Computed values

crystal, symmetry, case, theory, remark, result, measured
trigonal B3PAsSb, "P3m1, No. 156", (0001) in-plane biaxial strain of -0.75%, PET-MAD-S 1.6 (machine-learned potential), -, atomic volume 14 A^3/atom, -
AgAuIn2, P-3m1, on the lattice of PdAuIn2, PBEsol, doubtful, ρ0 × λ (∥ c) 9.612 10⁻¹⁶ Ω m², -
CuAu-I ordered InGaAs2, P-4m2, +2% uniaxial strain along [001], r²SCAN, -, atomic volume 26 A^3/atom, -
rhombohedral ordered In0.375Al0.625P0.75As0.25, "R3m, No. 160", -, LDA, doubtful: it includes the strain energy of another functional's geometry, formation energy from the elements -0.4 eV per atom, -
orthorhombic V5Ru, "Cmmm, No. 65", -, r2SCAN+SOC, -, atomic volume 13 A^3/atom, -
orthorhombic copper(II) metasilicate, "Pmma, No. 51", "+3% strain along [010], no Poisson relaxation", rMS-RPBEl, not the ground state, net spin moment 0.2 μ_B/atom, -
Hf2V3NbN6, P-6m2, on the lattice of Hf2Ta3NbN6, PBEsol, -, electronic density of states near the Fermi level (within about 0.4 eV) 0.467 states/eV per atom, -
orthorhombic AgCu2Al, "Ama2, No. 40", -, PET-MAD-S 1.6 (machine-learned potential), -, lowest zone-center optical phonon frequency (negative if imaginary) 87.52 cm-1, -
AuInSn, P4/nmm, -, HSE06, -, computed band-gap energy 0.0 eV, -
Ag2CuAl, Imm2, on the lattice of Ag2CuIn, PBEsol, -, electronic density of states near the Fermi level (within about 0.2 eV) 0.320 states/eV per atom; mean Fermi velocity ⟨vF⟩ 10.67 10⁵ m/s; direction-averaged Drude plasma frequency 8.258 eV; direction-averaged resistivity scaling figure of merit (ρ0λ) 8.487 10⁻¹⁶ Ω m², -
AlB2-type calcium disilicide, -, pressurized to 10 GPa, HSE06, -, atomic volume 18 A^3/atom, CaSi2 (P-3m1) at ambient pressure: volume 22.25 Å³/atom (diffraction)
tetragonal CuGa3As2Te2, "P-4m2, No. 115", -, BEEF-vdW, -, formation energy from the elements -0.3 eV per atom, -
tetragonal Ag2In2SnSb, "P-4m2, No. 115", -, MACE-MPA-0 (machine-learned potential), -, formation energy from the elements 0.0 eV per atom, -
monoclinic BeMg3Te4, "Cm, No. 8", uniaxial strain ε = -1% along [010], r²SCAN, -, E_strain 0.459 meV/atom; uniaxial stress (tension positive) -0.484 GPa, -
tetragonal LaRuSi3, "I4mm, No. 107", -, PET-MAD-S 1.6 (machine-learned potential), -, formation energy from the elements -0.7 eV per atom, -
orthorhombic ordered CsCuClI0.5Br0.5, "Amm2, No. 38", uniaxial strain ε = +3% along [001], PET-MAD-S 1.6 (machine-learned potential), -, lowest zone-center optical phonon frequency (negative if imaginary) 37.37 cm-1, -
NaAlGe, F-43m, -, PBEsol, without LO-TO splitting, highest-frequency Γ mode without LO–TO splitting 269 cm-1, -
B8 aluminum monophosphide, -, pressurized to 2 GPa, optB88-vdW, -, atomic volume 16 A^3/atom, -
tetragonal Ti5Rh4Al, "P4/mmm, No. 123", -, SCAN+rVV10, -, electronic density of states near the Fermi level (within about 0.2 eV) 1.051 states/eV per atom, -
Rb2Ga2SiGe, P-6m2, +3% biaxial strain in the (0001) plane, BEEF-vdW, without LO-TO splitting, highest-frequency Γ mode without LO–TO splitting 267 cm-1, -
tetragonal LuSi2NbO8, "I-4m2, No. 119", -, r²SCAN, -, formation energy from the elements -3.2 eV per atom, -
RuAl3, C2/c, -, N12, -, computed band-gap energy 0.0 eV, -
tetragonal ordered MgSe0.5Te0.5, "P4/mmm, No. 123", -, LDA, -, VRH shear modulus G 41.69 GPa; Hill-averaged Young's modulus 101.8 GPa; C11 115.5 GPa; C12 38.55 GPa; C13 27.98 GPa, -
zinc-blende ZnO, -, (110) in-plane biaxial strain of -0.8%, PBEsol, -, E_strain 1.378 meV/atom; mean biaxial stress (tension positive) -1.664 GPa, -
tetragonal Cu2AgZn, "P4/mmm, No. 123", constrained to the Pd2AgZn lattice, r2SCAN+rVV10, -, electronic density of states near the Fermi level (within about 0.2 eV) 0.296 states/eV per atom; mean Fermi velocity ⟨vF⟩ 10.17 10⁵ m/s, -
orthorhombic ordered Mg0.5Zn0.5Se, "Pmn2_1, No. 31", -, PBEsol, -, lowest zone-center optical phonon frequency (negative if imaginary) 33.23 cm-1; one-third of the trace of the high-frequency dielectric tensor 5.804; orientation-averaged phonon thermal conductivity at 300 K 4.549 W/(m K); isotropic average of the lattice thermal conductivity tensor at 300 K in the absence of isotopic disorder 4.651 W/(m K); n∞ (orientational average) 2.409, -
tetragonal MnAgZnIn, "P4mm, No. 99", -, r2SCAN+SOC, doubtful, electronic density of states near the Fermi level (within about 0.2 eV) 0.374 states/eV per atom, -
rhombohedral NaSr2TlCl6, "R3, No. 146", -, PBEsol, -, low-frequency dielectric constant 8, -
orthorhombic V2B3, "Cmcm, No. 63", (001) in-plane biaxial strain of -2%, MACE-MPA-0 (machine-learned potential), -, atomic volume 8 A^3/atom, unstrained V2B3 (Cmcm): volume 8.41 Å³/atom (diffraction)
tetragonal NbMo4Pt2Ru, "P-4m2, No. 115", -, PBEsol, -, atomic volume 15 A^3/atom, -
monoclinic Al4N2PSb, "Pm, No. 6", -, LDA, -, formation energy from the elements -0.8 eV per atom, -
trigonal TiPt2S3Se3, "P3m1, No. 156", (0001) in-plane biaxial strain of -4.5%, rVV10, -, atomic volume 21 A^3/atom, -